Simulation summary

AlBNAs (#187) (-0.5% (0001) biaxial strain) was studied in LDA, where its directional harmonic mean hole mass ⟨1/m_h*⟩⁻¹ equals 0.204 m₀, its energy relative to the unstrained structure equals 1.393 meV per atom and its mean in-plane normal stress in the tension-positive convention equals -2.876 GPa.
An atomically thin sheet of BiSbSeTe2 (in-plane uniaxial ε = +4.5%, ⊥ shortest lattice translation, other dimensions kept constant) was studied in PW91, where its directional harmonic mean hole mass ⟨1/m_h*⟩⁻¹ equals 0.505 m₀.
Cd2Hg2S3Se (#8) was studied in PBEsol, where its atomic volume equals 26.0 Å3/atom.
AlGa3N4 (#156) (uniaxial strain ε = -1.5% along [11-20]) was studied in PBEsol, where its ⟨ε_⊥⟩ equals 0.366 %.
CdZnPbGeO6 (#146) was studied in PBE, where its m_e* equals 0.14 m₀.
Within GW (G₀W₀@PBE), HfZrS4 (#10) (+1% (100) biaxial strain) is found to have a theoretical minimum vertical band gap of 1.767 eV.
CoNi3GeSi3 (#6) was studied in r2SCAN, where its lattice parameter a equals 5.158 angstrom, its lattice constant b equals 3.294 angstrom, its unit cell dimension c equals 5.718 angstrom, its crystal density equals 6.699 g/cc, its average nearest-neighbor distance ⟨d_NN⟩ equals 2.270 angstrom and its cell angle beta (conventional cell) equals 90.09 degrees.
Within BLYP, Al2PAs (#160) is found to have a m_e* of 0.36 m₀.
TaNb3P4 (#1) (Cm atomic arrangement) was studied in PET-OMAD-S+D3(BJ) (machine-learned potential), where its energy per atom referenced to the C2 atomic arrangement equals -0.118 meV per atom.
As measured, unstrained Sb2S3 (Pnma) has a volume of 24.25 Å³/atom (diffraction). Sb2S3 (#166) (+1.2% (0001) biaxial strain) was studied in PBE+D3(BJ), where its atomic volume equals 23.9 Å3/atom.
Within PBEsol, Sc2TiBiO6 (#146) (remark: doubtful: it includes the strain energy of another functional's geometry) is found to have an E_f of -2.78 eV/atom.
Within PW91, Ir2AlSi2 (#164) is found to have a DOS within ~0.2 eV of E_F of 0.214 states/eV per atom.
In experiments on CoGa (Pm-3m), the volume is 11.92 Å³/atom (diffraction). Within PBEsol, B2 CoGa is found to have an atomic volume of 11.6 Å3/atom.
Within r2SCAN, MoSiC2 (#156) (uniaxial strain ε = +1.5% along [0001]) is found to have an atomic volume of 11.7 Å3/atom.
CSi2N4 (#11) was studied in HSE06@PBE, where its theoretical energy gap equals 3.62 eV.
Within LDA, AgBiF4 (R-3m) (on the lattice of NaBiF4) is found to have a m_e* of 0.82 m₀.